optB88-vdW gives cubic RbBH4 (F-43m) an isotropic modulus of rigidity of 8.67 GPa, an isotropic modulus of elasticity E of 21.9 GPa, an isotropic transverse contraction ratio of 0.265, an elastic tensor component C11 of 39.0 GPa, an elastic tensor component C12 of 3.8 GPa and an elastic tensor component C13 of 3.8 GPa. r2SCANh predicts that SrMn2As2 (P-3m1) has a unit-cell edge length a of 4.324 Å and a lattice parameter c of 7.296 Å. In the lab, SrMn2As2 (P-3m1) shows a = 4.306, c = 7.315 Å (X-ray diffraction). PBE+D3 gives half-Heusler TiCoSn a unit-cell edge length a of 5.884 Å. As measured, TiCoSn (F-43m) has a = 5.997 Å (diffraction). revPBE gives paramelaconite (Cu4O3) a Cu spin magnetic moment ms of 0.43 Bohr magnetons. When it is measured, the ordered moment is 0.46 μB (single crystal, for Cu, single-crystal neutron diffraction). hybrid DFT (HSE06) predicts that langasite-type Ca3Ga3TaSi2O14 has a computed band-gap energy of 5.9 eV. DFT (r2SCAN) gives cubic RhSb3 (Im-3, no. 204) a cohesive energy per atom of 3.69 eV/atom. PBE+D3 predicts that monoclinic Mg7Si4O14(OH)2 (C2, no. 5) has a computed band-gap energy of 4.5 eV. r2SCAN+D4 gives orthorhombic GeSe a unit-cell edge length a of 11.009 Å, a lattice parameter b of 3.790 Å and a lattice parameter c of 4.593 Å. Measurements on it find a = 10.828, b = 3.834, c = 4.382 Å (orthorhombic Pnma, 300 K, Pnma setting, powder XRD, on the paper's own axes). vdW-DF3-opt2 gives orthorhombic CuSe3Br (Pmna, no. 53) a unit-cell edge length a of 14.408 Å, a lattice parameter b of 4.457 Å and a lattice parameter c of 7.671 Å. Experiment gives it a = 14.363, b = 4.488, c = 7.696 Å (diffraction, on the paper's own axes). BEEF-vdW, Reuss's bound, as under hydrostatic pressure predicts that crocoite (PbCrO4) has a bulk modulus of 25 GPa. Measurements on PbCrO4 (P21/c) find a bulk modulus of 57 GPa (powder, 295 K, X-ray diffraction in a diamond cell). HSE06+D3 gives D022 VPt3 (I4/mmm, no. 139) a net spin moment of 0.3 μB/atom. Measurements on it find a saturation moment per atom of 0.025 μB (4.2 K, high-field magnetization to 150 kOe). hybrid DFT (HSE06) predicts that orthorhombic KGaSnSe4 (I222, no. 23) has a computed band-gap energy of 2.8 eV. In experiments on KGaSnSe4 (β, monoclinic), the band gap is 1.73 eV (composition K0.996Ga1.038Sn0.963Se4). HSEsol predicts that BaHo2CuO5 (Pnma) (remark: 4f levels left out) has a computed band-gap energy of 3.7 eV. revTPSS gives cubic Bi12TiO20 (I23, no. 197) a bulk modulus of 58 GPa. BEEF-vdW gives alpha-VIr (Cmmm, no. 65) a V spin magnetic moment ms of 0.00 Bohr magnetons. r2SCAN+D3 predicts that orthorhombic SrGa2S4 (Fddd, no. 70) has a computed minimum direct band gap of 3.28 eV. BEEF-vdW gives BaIrO3 (Pm-3m) a net spin moment of 0.0 μB/atom. In the lab, BaIrO3 (9-layer polytype, C2/m) shows a saturation moment per atom of 0.006 μB (5 K, magnetisation). hybrid DFT (HSE06) gives NiTa2O6 (P42/mnm) (on the r2SCAN structure) (remark: on the structure from r²SCAN) an ε_inf of 4.83. rVV10 gives cubic Laves phase HoIr2 a volume per atom of 19 A^3/atom. When it is measured, the volume is 17.51 Å³/atom (diffraction). vdW-DF2 gives hcp Tm (P63/mmc) (remark: 4f moments left out) a net spin moment of 0.0 μB/atom. In the lab, it shows a saturation moment per atom of 7.12 μB (observed saturation moment). HSEsol predicts that Ba2V2Te2O11 (P21/m) has a ΔHf of -2.3 eV/atom. hybrid DFT (HSE06) gives monoclinic Pb7Bi4Se13 (C2/m, no. 12) (r2SCAN+rVV10 optimized structure) a computed band-gap energy of 0.9 eV. Experiment gives it a band gap of 0.29 eV (monoclinic). LAK gives monoclinic NaSbS2 (C2/c, no. 15) a computed band-gap energy of 1.5 eV. As measured, it has a band gap of 1.73 eV (monoclinic, powder, 300 K, UV-Vis diffuse reflectance). G0W0@r2SCAN gives orthorhombic Ba2YInSe5 (Cmc21, no. 36) (r2SCAN+rVV10 optimized structure) a computed minimum direct band gap of 2.52 eV. Experimentally, it has a band gap of 2.31 eV (powder, diffuse reflectance). revPBE+D3 predicts that cubic KOs2O6 (Fd-3m, no. 227) has a volume per atom of 15 A^3/atom. As measured, KOs2O6 (Fd-3m) has a volume of 14.25 Å³/atom (diffraction). RPBE gives orthorhombic Cs2AgF4 (Cmce, no. 64) a net spin moment of 0.1 μB/atom. In experiments on it, the saturation moment per atom is 0.1286 μB (saturation magnetization). hybrid DFT (HSE06) predicts that rocksalt RbCl (r2SCAN+rVV10 optimized structure) has a computed minimum direct band gap of 6.35 eV. When it is measured, the band gap is 8.3 eV. r2SCAN-L gives iridarsenite (IrAs2) (P21/c, no. 14) a volume per atom of 18 A^3/atom. Experimentally, IrAs2 (P21/c) has a volume of 17.34 Å³/atom (diffraction). BLYP predicts that pyrochlore La2Hf2O7 has a volume per atom of 15 A^3/atom. optB86b-vdW predicts that cubic CrN (remark: in its own antiferromagnetic order) has a net spin moment of 0.0 μB/atom. G0W0@HSE06 predicts that tetragonal Cd3P2 (using the r²SCAN-relaxed structure) has a computed minimum direct band gap of 0.61 eV. Measurements on it find a band gap of 0.55 eV (tetragonal). r2SCAN+D3 gives K4Si23 (Pm-3n) a unit-cell edge length a of 10.243 Å. Measurements on it find a = 10.3 Å (diffraction).